Within DFT (PBEsol), NbNiGe (Pnma) (-1% biaxial strain in the (001) plane) is found to have a density of states within about 0.4 eV of the Fermi level of 0.618 states/eV per atom, an energy relative to the unstrained cell of 3.151 meV/atom and a mean in-plane stress, positive in tension of -3.493 GPa.
USiS (P4/nmm) ((001) plane strained biaxially by +0.8%) was studied in DFT (PBEsol), where its volume equals 18 Å³/atom. Experiment gives unstrained USiS (P4/nmm) a volume of 19.59 Å³/atom (diffraction).
Sn3Ag2 (P63/mmc) was studied in PET-OMAD-S (machine-learned potential), where its shear modulus (Hill average) equals 13.42 GPa, its Young's modulus (Hill average) equals 37.57 GPa, its elastic constant C11 equals 76.93 GPa, its elastic constant C12 equals 59.14 GPa, its elastic constant C13 equals 47.61 GPa and its elastic constant C33 equals 98.57 GPa.
C6H14N4O6 (P21/c) ((100) plane strained biaxially by +3%) was studied in r²SCANh, where its computed smallest direct gap equals 4.461 eV.
WFe3Si2 (P4/mmm) (at 6 GPa) was studied in WC, where its density of states within about 0.2 eV of the Fermi level equals 0.509 states/eV per atom.
Within BEEF-vdW, hexagonal palladium monotelluride is found to have a density of states within about 0.2 eV of the Fermi level of 0.539 states/eV per atom, a mean Fermi velocity of 5.578 10⁵ m/s, a shear modulus (Hill average) of 17.78 GPa, a Young's modulus (Hill average) of 49.94 GPa, an elastic constant C11 of 114.1 GPa and an elastic constant C12 of 87.28 GPa.
SeOH2 (Pca21) (at p = 1.5 GPa) was studied in r²SCAN+D3(BJ), where its volume equals 11 Å³/atom.
AuCuCl6 (R-3) was studied in B3PW91 (remark: doubtful), where its computed band gap equals 1.0 eV.
RuTa (Cmcm) was studied in DFT (PBEsol), where its volume equals 16 Å³/atom. As measured, RuTa (P4/mmm) has a volume of 15.37 Å³/atom (diffraction).
BaLaO2Br (I4mm) was studied in r2SCAN meta-GGA, where its hole mass (harmonic mean over directions) equals 3.274 m_e, its elastic constant C11 equals 93.03 GPa, its elastic constant C12 equals 26.44 GPa, its elastic constant C13 equals 16.51 GPa and its elastic constant C33 equals 46.36 GPa.
C6H16O14 (P-1) (-1.5% biaxial strain in the (001) plane) was studied in rVV10, where its longest distance from H to its first shell of neighbours equals 1.016 Å.
C4H20B4Cl2N2O6 (P-1) (at p = 1 GPa) was studied in HSE06+D3, where its volume equals 9 Å³/atom.
GaAlZnCoSc4 (R3m) was studied in PET-OMat-S (machine-learned potential), where its volume equals 18 Å³/atom.
Al4Si2SeS (Aem2) was studied in PET-OMAD-S (machine-learned potential), where its volume equals 22 Å³/atom.
ordered Na0.5K2.5P (P3m1) was studied in PET-OMat-S (machine-learned potential) (remark: doubtful: the cell is unstable against strain in DFT), where its elastic constant C11 equals 14.07 GPa, its elastic constant C12 equals 24.13 GPa, its elastic constant C13 equals 4.25 GPa, its elastic constant C33 equals 33.66 GPa and its elastic constant C44 equals 1.46 GPa.
Within r2SCAN meta-GGA, CrSi (P213) (+1.5% biaxial strain in the (110) plane) is found to have a computed band gap of 0.0 eV. When unstrained CrSi (P213) is measured, the band gap is 0 eV (metallic, no gap).